Simulation summary

Experimentally, GdTaO4 (P2/c) has a = 5.17 Å (on the paper's own axes).
Task: estimate the GGA-PBEsol result for M'-type gadolinium orthotantalate.
Answer: lattice constant a 5.155 angstrom, b 5.476 angstrom, lattice parameter c 5.336 angstrom, theoretical density 8.933 g/cm³, mean distance to the closest neighbouring atom 1.986 angstrom and β angle of the conventional unit cell 96.99 deg

Q: What does GGA-PBEsol give for ordered Sn0.5Ge0.5Te (R-3m, rhombohedral)?
A: The V/N is 28 Å³/atom.

Q: What does optB86b-vdW give for ZnGeN2 (zinc germanium dinitride) (P-6m2, hexagonal)?
A: The ΔHf is 0.6 eV/atom.

Task: estimate the GGA-PBE result for CrWB2 (Amm2, orthorhombic) ((100) in-plane biaxial strain of +2.4%).
Answer: density of electronic states g(E) within roughly 0.2 eV on either side of the Fermi level 0.683 states/eV per atom, mean Fermi speed 3.670 10⁵ m/s, elastic strain energy 20.32 meV/atom and mean in-plane stress (negative in compression) 13.52 GPa

Task: estimate the WC result for Pb2SbBr (P3m1, trigonal).
Answer: hole effective mass (harmonic mean over directions) 0.879 mₑ

Q: What does GGA-PBEsol give for Pb3HgVP4 (P-43m, cubic) (P = 8 GPa)?
A: The calculated bandgap is 0.0 eV.

Task: estimate the r²SCAN result for ordered ZnZr0.5Ti0.5O3 (C2/m, monoclinic).
Answer: calculated bandgap 2.6 eV

Q: What does GGA-PBEsol give for MgCdHgTe3 (P3m1, trigonal)?
A: The electron effective mass m* is 0.03 mₑ.

Q: What does HSE06+D3(BJ) give for ordered In0.8Al0.2P0.4As0.6 (C2, monoclinic)?
A: The calculated bandgap is 1.3 eV.

Experimentally, unstrained SiO2 (amorphous, fused silica) has a band gap of 9.0 eV (298 K).
Q: What does DFT-LDA give for SiO2 (silicon dioxide) (P6_322, hexagonal) ((10-10) in-plane biaxial strain of +1.2%)?
A: The calculated bandgap is 6.4 eV.

Q: What does GGA-PBEsol give for Ag6InSn (P4/mmm, tetragonal) (-2% [001] uniaxial strain)?
A: The lattice constant a is 4.195 angstrom, the lattice parameter c is 8.149 angstrom, the theoretical density is 10.20 g/cm³, the mean distance to the closest neighbouring atom is 2.920 angstrom, the shortest center-to-vertex distance in the In coordination polyhedron is 2.916 angstrom and the d_max from In to its first coordination shell is 2.966 angstrom.

Q: What does GGA-PBEsol give for SbCoS3 (P4mm, tetragonal) (P = 5 GPa)?
A: The (V − V0)/V0 is -6.438 %.

Task: estimate the rev-vdW-DF2 result for AlB3N4 (Pm, monoclinic).
Answer: ΔHf -1.1 eV/atom

Q: What does r²SCAN give for In3Al3P2Sb4 (P3m1, trigonal) (fixed In3Al3As2Sb4 cell)?
A: The mean distance to the closest neighbouring atom is 2.599 angstrom and the mean distance between the phosphorus site and the 4 closest atoms is 2.592 angstrom.

Q: What does GGA-PBEsol give for CuIn4 (I4/mmm, tetragonal)?
A: The V/N is 22 Å³/atom.

Q: What does r²SCAN give for CsRbGa6 (Cm)?
A: The calculated smallest valence-to-conduction band gap at the same k-point is 0.670 eV.

Task: estimate the PW91 result for Sr3Zr2HfO9 (P-3m1, trigonal).
Answer: electron effective mass m* 0.50 mₑ

Q: What does GGA-PBE give for ordered LiTa0.5Nb0.5O3 (C2, monoclinic) (+1.5% [010] uniaxial strain)?
A: The hole effective mass (harmonic mean over directions) is 1.549 mₑ, the elastic strain energy is 1.161 meV/atom and the uniaxial stress σ (positive in tension) is 2.361 GPa.

Task: estimate the GFN1-xTB (tight binding) result for ordered Ga0.75Al0.25As (Pmm2, orthorhombic).
Answer: V/N 23 Å³/atom

Task: estimate the r²SCAN result for SrMgBr4 (P4/mmm, tetragonal).
Answer: calculated bandgap 2.7 eV

Q: What does GGA-PBEsol give for Ga3P2Sb (I-4m2, tetragonal)?
A: The lattice constant a is 4.006 angstrom, the lattice parameter c is 16.96 angstrom, the theoretical density is 4.794 g/cm³, the mean distance to the closest neighbouring atom is 2.423 angstrom, the shortest center-to-vertex distance in the Ga coordination polyhedron is 2.392 angstrom and the d_max from Ga to its first coordination shell is 2.579 angstrom.

Task: estimate the PET-MAD-S 1.6 (machine-learned potential) result for Pt3Ni3Sn2 (P-4m2, tetragonal) (-0.8% [110] uniaxial strain).
Answer: elastic strain energy 0.624 meV/atom and uniaxial stress σ (positive in tension) -1.733 GPa

Task: estimate the GGA-PBE result for W2MoGeSi5 (Cm, monoclinic).
Answer: ΔHf -0.3 eV/atom

Q: What does PET-OMAD-S (machine-learned potential) give for TaTi3Si4 (Pmmm, orthorhombic) (remark: without LO-TO splitting)?
A: The highest phonon wavenumber at q = 0 (without LO–TO splitting) is 394 cm^-1.